Calculated properties

When the (100) surface of IrGa3 [P42/mnm] (9.7 Å film) is calculated with DFT (r2SCAN) (remark: doubtful: it includes the strain energy of another functional's geometry), the surface formation energy is 1.5 J/m2.
We ran DFT (LDA) on the (10-10) surface of SmTe (samarium monotelluride) [P63/mmc, no. 194] (film thickness 7.6 Å) and found that its density of states within about 0.2 eV of the Fermi energy is 5.175 states/eV per atom, its spin polarization ratio near the Fermi energy is 99.30 % and its maximum site-projected spin moment is 5.609 μB.
We ran DFT-PBEsol on a Pb substitutional on Li in LiHS (lithium hydrogen sulfide) [Ama2, no. 40] (1 of 16 replaced) and found that its net spin magnetisation per cell is 1 μB and its maximum site-projected spin moment is 0.179 μB.
When β-silicon nitride is calculated with DFT-PBEsol, the theoretical width of the largest electronic gap close to EF is 4.015 eV and the theoretical HOMO-LUMO gap is 4.015 eV. Measurements on Si3N4 (γ, spinel, Fd-3m) find a band gap of 5.05 eV (direct).
When the Li2Zn2PAs(11-20) surface [R3m, no. 160] (film thickness 4.1 Å) is calculated with DFT (LDA), the theoretical band gap is 1.7 eV.
When Rh3Te2 [Cmcm, no. 63] is calculated with DFT-PBEsol, the lattice parameter b is 12.36 angstrom and the c-axis length is 7.713 angstrom. When it is measured, a = 3.697, b = 12.446, c = 7.694 Å (diffraction, on the paper's own axes).
We ran DFT (r2SCAN) on orthorhombic germanium monosulfide [Pnma, no. 62] and found that its theoretical band gap is 1.2 eV. In experiments on it, the band gap is 1.6 eV.
When a neutral Hf-on-Ta antisite defect in HfTaCN [R3m, no. 160] (calculated in a cell of 28 atoms) is calculated with DFT-PBE, the density of states within about 0.4 eV of the Fermi energy is 0.269 states/eV per atom.